First-principles data

intermetallic Ta₆Ru₅Rh (space group C2/m), (100) slab, 12.5 Å film by DFT (PBEsol) => specific surface energy 3.11 J m-2
Cd₇SnS₂Se₆ (space group Cm), neutral vacant Cd site (site 6 of 7), 32-atom cell, from the pure elements by hybrid DFT (HSE06) (remark: doubtful: it includes the strain energy of another functional's geometry) => E_f 1.56 eV
intermetallic Ag₄CuIn (space group P4/mmm) by hybrid DFT (HSE06) => DOS within ~0.2 eV of E_F 0.264 states/eV per atom
silver fluoride (Ag₂F₅) (space group P1̄), Cd incorporated on the Ag sublattice (site 3 of 4), 1 in 8 by DFT-LDA => DOS within ~0.4 eV of E_F 0.281 states/eV per atom
ordered LaNiSb₀.₅P₀.₅ (space group P6̄m2), Au incorporated on the Ni sublattice (next to 3 Sb), 1 in 8 by DFT (r2SCAN) => energy of substitution 0.09 eV
MgTiO₃ (magnesium metatitanate) (space group P1̄) by SevenNet-l3i5 (machine-learned potential) => E_form -2.88 eV atom⁻¹; vs lab value: MgTiO3 (R-3): formation enthalpy -1570 kJ/mol (298 K, Kubaschewski's thermochemical tables)
intermetallic MnFe₂Co₄Pd₂ (space group P3m1), Ga incorporated on the Co sublattice (next to 9 Co and 3 Pd), 25% Ga by DFT (PBEsol) => DOS within ~0.4 eV of E_F 1.094 states/eV per atom, DOS spin polarization near E_F -28.60 %, net μ_spin per cell 12.22 μB, maximum site-projected spin moment 2.793 μB
cobalt nickel indium antimonide (CoNiInSb) (space group P2₁), (100) slab, 19.4 Å film by DFT (r2SCAN) => average nearest-neighbor distance 2.539 Å, distance between the top and bottom atomic planes of the slab 18.98 Å, shortest interatomic distance d_min 2.481 Å
strontium palladium silicide (SrPd₄Si₂) (space group P4₂/mnm), (001) slab, 3.8 Å film by DFT-LDA (remark: doubtful) => DOS within ~0.2 eV of E_F 0.652 states/eV per atom
zirconium titanium vanadium nitride (Zr₂Ti₂VN₅) (space group R3̄m), neutral vacant Ti site, 40-atom cell by SG4 => DOS within ~0.4 eV of E_F 0.406 states/eV per atom
La₈Ge₃Se₅ (space group R3̄m), P incorporated on the Se sublattice (site 1 of 3), 1 in 10 by DFT (PBEsol) => DOS within ~0.4 eV of E_F 0.325 states/eV per atom
intermetallic Ti₃W (space group Cmcm), (001) slab, 4.4 Å film by r2SCAN+SOC => DOS within ~0.2 eV of E_F 1.480 states/eV per atom
CuSn2SeS3 (space group R-3m), neutral S vacancy, 28-atom cell by DFT (r2SCAN) (remark: doubtful: a label or description may not fit the structure that was computed) => mean outward displacement of first-shell atoms from the defect site 0.496 Å
rhodium nickel boride (Rh₃NiB₂) (space group C2/m), neutral vacant B site (6-fold site), 36-atom cell by DFT (PBEsol) => DOS within ~0.4 eV of E_F 0.724 states/eV per atom
intermetallic Ni₈AgCu₄Sn₃ (space group Pmmm), Cd incorporated on the Sn sublattice (site 1 of 2), 1 in 6 by hybrid DFT (HSE06) => DOS within ~0.4 eV of E_F 0.279 states/eV per atom
Chevrel-phase Mo₃Se₄, Au incorporated on the Mo sublattice, 1 in 12 by mBEEF => computed HOMO-LUMO gap 0.000 eV
TaCo2Al (space group Fm-3m) by DFT (r2SCAN) => computed energy band gap 0.00 eV
AlSn₁₁Ge₁₆Te₂₈ (space group Cm) by DFT (r2SCAN) => computed HOMO-LUMO gap 0.000 eV
calcium magnesium zinc nitride (Ca₂MgZnN) (space group P4/mmm) by PET-MAD-S 1.6 (machine-learned potential) (remark: doubtful: the cell and its end members may not have kept one structure) => Ca₃ZnN–Mg₃ZnN mixing energy (Pm3̄m endmembers as reference) -26.46 meV/atom
MgZnO2 (space group I41/amd), (001) surface, 10.6 Å film by SCAN => electron affinity (EA) 2.72 eV
ordered GaP₀.₇₅Sb₀.₂₅ (space group I4̄2m), neutral vacant Sb site, 32-atom cell by MS0 (remark: doubtful) => net μ_spin per cell 0.926 μB
Sc2Ti2Ge2N (space group I4/mmm), (100) surface, 8.0 Å film by DFT-LDA (remark: doubtful: it includes the strain energy of another functional's geometry) => specific surface energy 1.91 J m-2
intermetallic BaPt₄Pd₈ (space group C2/m), neutral Pt-on-Pd antisite defect (14-fold site), 26-atom cell, from the pure elements by r2SCAN+SOC (remark: doubtful: it includes the strain energy of another functional's geometry) => E_f 0.17 eV
In₇AsSb₆ (space group R3m), neutral vacant In site (site 7 of 7), 42-atom cell, from the pure elements by DFT (PBEsol) => E_f 2.36 eV